First-principles data

DFT-PBEsol predicts that ordered Mg<sub>0.5</sub>Zn<sub>0.5</sub>Se in R3m, #160 (at 4.5 GPa) has an atomic volume of 22.6 A^3/atom.

BLYP predicts that ordered AlP<sub>0.5</sub>Sb<sub>0.5</sub> in R-3m, #166 has an atomic volume of 21.2 A^3/atom.

DFT-PBE predicts that MnCrBa<sub>2</sub>O<sub>6</sub> in P-3m1, #164 ((0001) biaxial strain, ε = +2%) has an atomic volume of 14.4 A^3/atom.

DFT-PBEsol gives CoCa<sub>2</sub>O<sub>2</sub>Cl<sub>2</sub> in I4/mmm, #139 an atomic volume of 15.5 A^3/atom.

PBE+D3(BJ) predicts that AlB3As4 in Pmm2 (at 1 GPa) has an atomic volume of 18.4 A^3/atom.

DFT-PBEsol gives AlTaTiC in P-3m1, #164 ((0001) biaxial strain, ε = +1.5%) an atomic volume of 14.2 A^3/atom.

DFT-PBEsol predicts that PbAs2O6 in P-31m has an atomic volume of 12.7 A^3/atom.

DFT-PBEsol gives NiAs-type molybdenum mononitride in P6<sub>3</sub>/mmc, #194 an atomic volume of 9.8 A^3/atom. As measured, MoN (P63mc) has a volume of 10.01 Å³/atom (diffraction).

DFT-PBEsol predicts that Sn3SiSe8 in C2/m has an atomic volume of 24.4 A^3/atom.

SevenNet-0 (machine-learned potential) gives AgNNa2 in P4/mmm an atomic volume of 23.4 A^3/atom.

CHGNet 0.3.0+D3(BJ) (machine-learned potential) predicts that Zn<sub>5</sub>MgO<sub>6</sub> in P3m1, #156 has an atomic volume of 12.1 A^3/atom.

PBE+D3(BJ) predicts that Bi<sub>2</sub>PSe<sub>3</sub> in P3m1, #156 has an atomic volume of 25.7 A^3/atom.

PBE+D3(BJ) predicts that ordered Mg<sub>0.25</sub>Cd<sub>0.25</sub>Zn<sub>0.5</sub>Te in P-4m2, #115 has an atomic volume of 30.9 A^3/atom.

DFT-PBE predicts that chromium vanadate in P-42<sub>1</sub>m, #113 ((100) biaxial strain, ε = +2.4%) has an atomic volume of 10.1 A^3/atom. As measured, unstrained CrVO4 (Cmcm) has a volume of 11.38 Å³/atom (diffraction).

SevenNet-l3i5 (machine-learned potential) predicts that CuPt-ordered Ga<sub>0.5</sub>Al<sub>0.5</sub>As has an atomic volume of 23.7 A^3/atom.

DFT (LDA) predicts that ordered Nb<sub>0.5</sub>Ta<sub>0.5</sub> in Pm-3m, #221 has an atomic volume of 17.4 A^3/atom.